r2SCAN gives BaCrV₂O₈ [P-3m1] a formation energy of -2.65 eV per atom.
PBEsol predicts that LuNbN₂ [P6₃/mmc] has a formation energy of -1.73 eV per atom.
HSE06+SOC predicts that C₁₄H₂₄N₂NiO₁₅P₄ [C2/c] has a largest spin moment on one atom of 1.723 μB and a largest orbital moment on one atom, in size of 0.152 μB.
HSE06 predicts that Ba₃As₂Sb [P-62m] (-3.6% (10-10) biaxial strain) has a lattice constant c of 6.394 Å, a density of 5.119 g/cm³, a mean distance to the nearest neighbour of 2.987 Å, a shortest distance from As to its first shell of neighbours of 2.555 Å, a longest distance from As to its first shell of neighbours of 2.555 Å and a strain normal to the (10-10) plane of 3.302 %.
HSE06 predicts that Cs₂KAsF₆ [Fm-3m] has a theoretical band gap of 5.98 eV.
r2SCAN gives Hg2ZnSb2 [P3m1] (-1% biaxial strain in the (0001) plane) a lattice constant a of 4.339 Å, a lattice constant c of 7.929 Å, a density of 9.119 g/cm³, a mean distance to the nearest neighbour of 2.860 Å, a shortest distance from Sb to its first shell of neighbours of 2.750 Å and a longest distance from Sb to its first shell of neighbours of 3.137 Å.
r2SCAN+rVV10 predicts that tin(II) sulfide [P2₁/m] has a theoretical smallest direct gap of 1.081 eV. Experiment gives SnS (alpha-SnS, orthorhombic Pnma) a smallest direct gap of 1.39 eV (single crystal, 27 K, spectroscopic ellipsometry).
rev-vdW-DF2 predicts that Sc₂H₂FBr₃ [P3m1] has a volume of 16.9 Å³ per atom.
MGGAC gives MgSnBr6 [P312] a mean electron effective mass of 0.35 electron masses.
PBEsol predicts that bismuth tetroxide [I4₁/amd] has a volume of 17.6 Å³ per atom. Measurements on BiO2 (P21/m) find a volume of 23.80 Å³/atom (298 K, diffraction).
WC gives Ta₈Nb₃ [C2/m] (external pressure of 4.5 GPa) a density of states within about 0.4 eV of the Fermi level of 1.335 states/eV per atom.
PET-OMat-S (machine-learned potential) predicts that Sc2PdRh [P4/mmm] (remark: without LO-TO splitting) has a highest zone-center phonon frequency of 334 cm⁻¹.
TASK gives Mn₃CoNi₄ [P4/mmm] (+3% (001) biaxial strain) a theoretical band gap of 0.00 eV.
LDA gives TiNbPd8 [P4/m] (at 6 GPa) a density of states within about 0.2 eV of the Fermi level of 0.898 states/eV per atom.
PBEsol gives lithium hexafluorotitanate [P4₂/mnm] a lowest optical phonon at the zone centre (negative if imaginary) of 70.16 cm⁻¹, a mean electronic relative permittivity of 2.494, a long-wavelength refractive index (mean over directions) of 1.579 and a birefringence (extraordinary less ordinary index) of 0.022.
PET-OMat-S (machine-learned potential) gives TiCo₂PtAl₂ [Amm2] a bulk modulus of 162 GPa.